First-principles data

BaPbSn2Se6 [P4/mmm]
functional: PBEsol
volume: 29 Å³ per atom

In6GaAlN8 [Pm], pressurized to 12 GPa
functional: PET-MAD-S 1.6 (machine-learned potential)
volume: 13 Å³ per atom

ordered MoTe1.5S0.5, sheet, +1.2% in-plane biaxial strain
functional: PBEsol
calculated smallest direct gap: 1.138 eV

WVS2Te2, sheet
functional: PBE
density of states within about 0.2 eV of the Fermi level: 0.563 states/eV per atom
spin polarisation near the Fermi level: -27.90 %
largest spin moment on one atom: 0.310 μB

ordered W0.5Mo0.5N [P-6m2], (0001)-plane biaxial strain: -1%
functional: BLYP
density of states within about 0.2 eV of the Fermi level: 0.611 states/eV per atom
mean Fermi velocity: 5.707 10⁵ m/s
energy relative to the unstrained cell: 4.069 meV/atom
mean in-plane stress, positive in tension: -5.853 GPa

V2Fe2Al2O9 [P2]
functional: PBE+U
net moment: 0.0 μB per atom

Cs2AgYCl6 [Fm-3m]
functional: PET-MAD-S 1.6 (machine-learned potential)
volume: 31 Å³ per atom

HfGe2TiO8 [C2/m], -2% biaxial strain in the (010) plane
functional: AM05
calculated smallest direct gap: 1.469 eV

Sc2SeTe2, sheet
functional: PBE
ionization potential: 5.3 eV

ScAlO3 [Cm], -2.4% uniaxial strain along [100]
functional: r2SCAN
lattice constant a: 11.45 Å
lattice constant b: 3.037 Å
lattice constant c: 6.363 Å
density: 3.747 g/cm³
mean distance to the nearest neighbour: 1.887 Å
shortest distance from Al to its first shell of neighbours: 1.781 Å
experiment: unstrained ScAlO3 (perovskite, Pnma): density = 4.28 g/cm³

SmSbTe [P4/nmm], (110)-plane biaxial strain: +1%
functional: MACE-MPA-0 (machine-learned potential)
energy relative to the unstrained cell: 2.447 meV/atom
mean in-plane stress, positive in tension: 1.299 GPa

Li4BiNi3O8 [R-3m]
functional: r2SCAN
net moment: 0.3 μB per atom

ordered Ga0.8Al0.2N [I-4m2], (100)-plane biaxial strain: -1.5%
functional: PBE
volume: 11 Å³ per atom

MnFeNi6 [P4/mmm], uniaxial strain ∥ [001]: +2.4%
functional: MEAM (force field)
energy relative to the unstrained cell: 2.810 meV/atom
uniaxial stress, positive in tension: 3.365 GPa

sidorenkite (Na3MnCPO7)
functional: PBEsol
lattice constant a: 5.146 Å
lattice constant b: 6.709 Å
lattice constant c: 8.972 Å
density: 2.990 g/cm³
mean distance to the nearest neighbour: 1.691 Å
β of the conventional cell: 90.25 °
experiment: a = 8.99, b = 6.74, c = 5.16 Å (synchrotron powder XRD, on the paper's own axes), density = 2.9 g/cm³ (sidorenkite)

CoPt3Cu2 [P3m1]
functional: PET-OMat-S (machine-learned potential)
volume: 14 Å³ per atom

InSb [P4/nmm]
functional: r²SCAN+D4
remark: doubtful: it relaxed to a cell whose proportions differ from the given one's by over 8%
volume: 29 Å³ per atom
experiment: InSb (F-43m): volume = 33.85 Å³/atom (diffraction)

TiTaMo2 [Fm-3m]
functional: MACE-MPA-0 (machine-learned potential)
energy of formation: -0.1 eV per atom

SnReSe4 [P-6m2]
functional: optB88-vdW
volume: 24 Å³ per atom

Ti [Fm-3m]
functional: LDA
density of states within about 0.2 eV of the Fermi level: 1.584 states/eV per atom
mean Fermi velocity: 3.779 10⁵ m/s

LaYCo4Au4As4 [Pm], uniaxial strain ∥ [100]: -1%
functional: PBEsol
net moment: 0.1 μB per atom

Ag2InGaO4 [P-6m2]
functional: MACE-MPA-0 (machine-learned potential)
remark: without LO-TO splitting
top optical phonon: 595 cm⁻¹

Ca3TiCAs2 [P-6m2], pressurized to 4 GPa
functional: optB88-vdW
remark: not the ground state
net moment: 0.2 μB per atom

ordered Ga0.25Al0.75N [P-4m2]
functional: PBEsol
volume: 11 Å³ per atom

VSn2S3Se3 [P3m1]
functional: PBE+D3(BJ)
energy of formation: -0.5 eV per atom

NbW2C3 [P-6m2], P3m1 order with 33% unlike pairs
functional: r2SCAN
density: 11.08 g/cm³
mean distance to the nearest neighbour: 2.100 Å
lattice constant a: 3.637 Å
lattice constant c: 12.99 Å

ordered Ge0.9Si0.1 [R3m], (0001)-plane biaxial strain: -1%
functional: PBEsol
energy relative to the unstrained cell: 2.650 meV/atom
mean in-plane stress, positive in tension: -1.790 GPa

MgZn2O3 [P3m1], (0001)-plane biaxial strain: +1.5%
functional: GW (G0W0 from PBE)
calculated band gap: 2.4 eV
experiment: MgZn2O3 (alloy, P63mc): band gap = 3.99 eV (film, optical transmission)

Li2SrTa2O7 [I4/mmm], +2.4% biaxial strain in the (001) plane
functional: r2SCAN
lowest optical phonon at the zone centre (negative if imaginary): -82.37 cm⁻¹

ordered W0.5Mo0.5Se2 [P-6m2], (0001)-plane biaxial strain: -1%
functional: LDA
volume: 19 Å³ per atom

rock-salt LaTe
functional: PBE
elastic constant C44: 8.71 GPa
Poisson's ratio (Hill average): 0.324

Sn2SSe2Te, sheet
functional: LDA
remark: doubtful
work function: 5.4 eV